Simulation summary

Within PET-OMat-S+D3(BJ) (machine-learned potential), Zr<sub>3</sub>GeO<sub>8</sub> [I-42m, No. 121] (+1.6% biaxial strain in the (001) plane) is found to have a volume of 11.3 Å³/atom. In experiments on unstrained Zr3GeO8 (I-42m), the volume is 10.91 Å³/atom (diffraction).
Within r²SCAN, HfGe<sub>3</sub>O<sub>8</sub> [Cmmm, No. 65] (-3.6% biaxial strain in the (001) plane) is found to have a volume of 9.7 Å³/atom.
AgAl<sub>3</sub> [P4/mmm, No. 123] (-1% biaxial strain in the (001) plane) was studied in GGA-PBE, where its volume equals 16.5 Å³/atom.
Within GGA-PBE, K<sub>2</sub>TaNbO<sub>6</sub> [Fm-3m, No. 225] is found to have a volume of 13.0 Å³/atom.